Formula  Symmetry  Functional  Result  measured
chalcopyrite AgGaS$_{2}$  -  rev-vdW-DF2  lattice constant a 5.754 Å; lattice constant c 10.478 Å  a = 5.755 Å
YNiAl$_{2}$  #63  vdW-DF3-opt2  lattice constant a 4.029 Å; lattice constant b 10.219 Å; lattice constant c 6.839 Å  -
PbCrO4  P21/c  r2SCAN+rVV10  lattice constant a 6.760 Å; lattice constant b 7.371 Å; lattice constant c 8.688 Å; cell angle β 127.53 degrees  b = 7.438 Å (single crystal, single-crystal X-ray diffraction, on the paper's own axes)
hcp Re  -  HSE06+D3  lattice constant a 2.724 Å; lattice constant c 4.404 Å  a = 2.761, c = 4.458 Å (hcp, 293 K)
CsCl-type YAu  -  BLYP  lattice constant a 3.661 Å  a = 3.559 Å (CsCl type, 298 K)
Heusler Ru$_{2}$VSi  -  DFT-r2SCAN  lattice constant a 5.903 Å  -
SiP$_{2}$O$_{7}$  #205  BEEF-vdW  lattice constant a 7.719 Å  a = 7.48 Å (K6_1 type)
Hf$_{2}$InC MAX phase  #194  PBE+D3  lattice constant a 3.298 Å; lattice constant c 14.733 Å  a = 3.304 Å (powder, X-ray diffraction)
monoclinic TlGaSe$_{2}$  -  DFT-PBEsol  lattice constant a 10.746 Å; lattice constant b 10.730 Å; lattice constant c 15.526 Å; cell angle β 100.42 degrees  a = 10.772, b = 10.771, c = 15.636 Å (monoclinic layered, literature crystal structure, on the paper's own axes)
Mn$_{2}$ZnAs$_{2}$  #164  PBE+U  lattice constant a 4.233 Å; lattice constant c 6.583 Å  a = 4.099, c = 6.572 Å (diffraction)
Cu3Mg(OH)6Cl2  P-3m1  DFT (LDA)  lattice constant a 6.100 Å; lattice constant c 5.610 Å  a = 6.273, c = 5.747 Å (293 K, diffraction)
IrS$_{2}$  #62  r2SCAN-L  lattice constant a 20.088 Å; lattice constant b 3.596 Å; lattice constant c 5.686 Å  a = 19.791, b = 3.567, c = 5.624 Å (diffraction, on the paper's own axes)
alpha-Fe2O3  R-3c  BLYP  lattice constant a 5.059 Å; lattice constant c 14.050 Å  a = 5.033, c = 13.749 Å (rhombohedral)
PtAs$_{2}$  #205  PBE0  lattice constant a 5.978 Å  a = 5.92 Å (sperrylite, pyrite type)
AlN  F-43m  BLYP  lattice constant a 4.425 Å  a = 4.38 Å (zincblende, 298 K)
AlOCl  #59  LAK  lattice constant a 3.161 Å; lattice constant b 3.618 Å; lattice constant c 7.848 Å  a = 3.61, b = 3.62, c = 7.67 Å (diffraction, on the paper's own axes)